Computed values

According to PBE+D3(BJ), WTaS2Se2 in P3m1, No. 156 (keeping the WVS2Se2 lattice) has a mean distance to the nearest neighbour of 2.471 Å and a mean distance from the Ta site to its 6 nearest neighbours of 2.471 Å. Experimentally, unstrained AgAlO2 (3-layer polytype, R-3m) has a highest zone-centre phonon of 711 cm⁻¹ (powder, Raman). At the DFT (PBEsol) level, AgAlO2 in P63/mmc (+1.5% biaxial strain in the (0001) plane) (remark: without LO-TO splitting) shows a highest zone-center phonon of 763 cm⁻¹. According to WC, Pt2CuAl in P4/mmm (+3% uniaxial strain along [110]) has a density of states within about 0.2 eV of the Fermi level of 0.171 states/eV per atom and a mean Fermi velocity of 6.381 10⁵ m/s. At the hybrid DFT (HSE06) level, 4H-BaRuO<sub>3</sub> shows a computed band gap of 0.00 eV. According to optB86b-vdW, AuGa3 in I4/mmm has a density of states within about 0.2 eV of the Fermi level of 0.387 states/eV per atom and a mean Fermi velocity of 12.51 10⁵ m/s. According to DFT (PBEsol), Ce<sub>3</sub>ZrO<sub>8</sub> in C2/c has a volume of 12.7 Å³ per atom. At the RPBE level, CdHgSSe in P3m1 shows a bulk modulus of 41 GPa. At the SevenNet-0 (machine-learned potential) level, Ba<sub>3</sub>Mg<sub>2</sub>HgB<sub>3</sub>O<sub>9</sub>F<sub>3</sub> in R3 shows a bulk modulus of 70 GPa. At the DFT (r2SCAN) level, ordered Mg<sub>2</sub>Sn<sub>0.5</sub>Si<sub>0.5</sub>O<sub>4</sub> in F-43m (under biaxial strain of +3% in the (001) plane, other dimensions fixed) shows a computed smallest direct gap of 3.298 eV. Experimentally, Si (Fd-3m) has a volume of 20.02 Å³/atom (diffraction). At the Tersoff (force field) level, hexagonal diamond Si in P63/mmc shows a volume of 20.0 Å³ per atom. Experimentally, Co (P63/mmc) has a plasma energy of 3.97 eV (Drude fit by eye to infrared optical constants) and a product of resistivity and mean free path of 12.2 10⁻¹⁶ Ω m² (film, by Fuchs' model, Fuchs-Sondheimer fit of resistivity against thickness). Experimentally, Co (cubic close-packed (fcc), nanocrystalline, Fm-3m) has an ordered moment of 1.8 μB (film, 21.6 nm, for Co, 300 K, SQUID magnetometry). According to DFT (PBE), Co in Fm-3m has a density of states within about 0.2 eV of the Fermi level of 1.192 states/eV per atom, a mean Fermi velocity of 3.674 10⁵ m/s, a spin polarisation near the Fermi level of -74.48 %, a largest spin moment on one atom of 1.642 μB, a Drude plasma energy (mean over directions) of 7.424 eV and a resistivity times mean free path, ρλ (mean over directions) of 4.562 10⁻¹⁶ Ω m². At the DFT (PBE) level, ordered PbS<sub>0.5</sub>Se<sub>0.5</sub> in R-3m (+2.4% isotropic strain within the (10-10) plane) shows a volume of 29.3 Å³ per atom.